[HSE06] BaSrAg2P2 (space group P-3m1): calculated widest band gap in the vicinity of the Fermi level = 0.739 eV, calculated energy gap between occupied and unoccupied states = 0.739 eV
[HSE06] barium lanthanum sulfide (BaLa2S4) (space group I-42d, no. 122): calculated widest band gap in the vicinity of the Fermi level = 3.033 eV, calculated energy gap between occupied and unoccupied states = 3.033 eV
[HISS] Hg2NBr (space group P63/mmc), Cl substituting for Br (11-fold site), 1 in 8: calculated widest band gap in the vicinity of the Fermi level = 2.898 eV, calculated energy gap between occupied and unoccupied states = 2.898 eV
[PBE0] MgAl2O4 (space group Cmcm), Se substituting for O (next to 2 Al and 2 Mg), 1 in 40: calculated widest band gap in the vicinity of the Fermi level = 5.662 eV, calculated energy gap between occupied and unoccupied states = 5.662 eV
[optB88-vdW] ScAlO3 perovskite (space group Pnma): calculated widest band gap in the vicinity of the Fermi level = 4.679 eV, calculated energy gap between occupied and unoccupied states = 4.679 eV
[HISS] lithium niobite (NbLiO2): calculated widest band gap in the vicinity of the Fermi level = 2.699 eV, calculated energy gap between occupied and unoccupied states = 2.699 eV
[HLE17] TaSe2H (space group R3m, no. 160), neutral Se vacancy (site 2 of 2), 28-atom host supercell: calculated widest band gap in the vicinity of the Fermi level = 0.812 eV, calculated energy gap between occupied and unoccupied states = 0.812 eV
[HSE06] rubidium lithium oxide (RbLiO) (space group Pnma, no. 62), Se substituting for O, 1 in every 8 substituted: calculated widest band gap in the vicinity of the Fermi level = 3.377 eV, calculated energy gap between occupied and unoccupied states = 3.377 eV
[HSE06] SnK2SeTe (space group P-1, no. 2), As substituting for Se, 1 in every 6 substituted (remark: doubtful: a hybrid seldom loses a moment, so this one has probably kept a false state from its start): calculated widest band gap in the vicinity of the Fermi level = 1.092 eV, calculated energy gap between occupied and unoccupied states = 0.000 eV, M_tot per cell = 0.000 μB, maximum site-projected spin moment = 0.000 μB
[HSE06] Mg4STe3 (space group Pmn21, no. 31), Cl substituting for S, 1 in every 4 substituted: calculated widest band gap in the vicinity of the Fermi level = 3.006 eV, calculated energy gap between occupied and unoccupied states = 0.000 eV
[HSE06] BiVO4 (space group Pnna), neutral O interstitial, 48-atom cell: calculated widest band gap in the vicinity of the Fermi level = 2.831 eV, calculated energy gap between occupied and unoccupied states = 2.831 eV
[PBEsol] HBiSe2O6, neutral O vacancy (site 5 of 6) in a sheet, 30-atom host supercell: calculated widest band gap in the vicinity of the Fermi level = 2.111 eV, calculated energy gap between occupied and unoccupied states = 2.111 eV
[HSE06] MgGeP2O8 (space group C2/m, no. 12), neutral Ge vacancy, 48-atom host supercell: calculated widest band gap in the vicinity of the Fermi level = 3.279 eV, calculated energy gap between occupied and unoccupied states = 0.333 eV, M_tot per cell = 4 μB, maximum site-projected spin moment = 0.678 μB
[HSE06+D3(BJ)] In3AlSe6 (space group Cm): calculated widest band gap in the vicinity of the Fermi level = 1.044 eV, calculated energy gap between occupied and unoccupied states = 1.044 eV
[HISS] rubidium potassium gold antimonide (RbKAuSb) (space group Ama2, no. 40), neutral Au-on-Sb antisite defect, 32-atom host supercell: calculated widest band gap in the vicinity of the Fermi level = 0.899 eV, calculated energy gap between occupied and unoccupied states = 0.899 eV
[HSE06+D3(BJ)] gamma-GaSe (space group R3m), Rh substituting for Ga (site 1 of 2), 1 in 14: calculated widest band gap in the vicinity of the Fermi level = 0.901 eV, calculated energy gap between occupied and unoccupied states = 0.901 eV, M_tot per cell = 2 μB, maximum site-projected spin moment = 1.135 μB; vs experiment: undoped GaSe (R3m): band gap = 2.1 eV (Photoluminescence)
[GW (G0W0 from r2SCAN)] SnSi5Ge6 (space group P2): calculated widest band gap in the vicinity of the Fermi level = 0.940 eV, calculated energy gap between occupied and unoccupied states = 0.940 eV
[HISS] CuY3GeS7 (space group P63, no. 173), As substituting for S (site 3 of 3), 1 in every 14 substituted: calculated widest band gap in the vicinity of the Fermi level = 1.413 eV, calculated energy gap between occupied and unoccupied states = 1.018 eV, M_tot per cell = 1 μB, maximum site-projected spin moment = 0.313 μB; vs experiment: undoped CuY3GeS7 (hexagonal, P63): band gap = 2.12 eV (approximate value)
[DD-RSH-CAM] wadsleyite (Mg2SiO4), Mn substituting for Mg (site 1 of 3), 1 in every 8 substituted: calculated widest band gap in the vicinity of the Fermi level = 7.688 eV, calculated energy gap between occupied and unoccupied states = 7.688 eV, M_tot per cell = 5 μB, maximum site-projected spin moment = 4.485 μB; vs experiment: undoped Mg2SiO4 (forsterite, Pnma): band gap = 7.8 eV
[HISS] potassium indium phosphide (K3InP2) (space group C2/c, no. 15): calculated widest band gap in the vicinity of the Fermi level = 1.809 eV, calculated energy gap between occupied and unoccupied states = 1.809 eV
[HSE06] triclinic CaGe2O5, As substituting for Ge (site 3 of 3), 1 in every 8 substituted: calculated widest band gap in the vicinity of the Fermi level = 2.157 eV, calculated energy gap between occupied and unoccupied states = 1.294 eV, M_tot per cell = 1 μB, maximum site-projected spin moment = 0.263 μB
[r2SCAN+rVV10] ScSbSe2Te, 2D sheet: calculated widest band gap in the vicinity of the Fermi level = 1.154 eV, calculated energy gap between occupied and unoccupied states = 1.154 eV
[HSE06] tetragonal SrTiO3 (space group I4/mcm), Pb substituting for Sr, 1 in 8: calculated widest band gap in the vicinity of the Fermi level = 3.393 eV, calculated energy gap between occupied and unoccupied states = 3.393 eV; vs experiment: SrTiO3 (perovskite, I4/mcm): band gap = 3.25 eV (single crystal, 8 K, time-gated photoluminescence)
[revM11] triclinic WCuO4 (space group P-1, no. 2) (remark: not the ground state; doubtful): calculated widest band gap in the vicinity of the Fermi level = 8.340 eV; vs experiment: band gap = 2.25 eV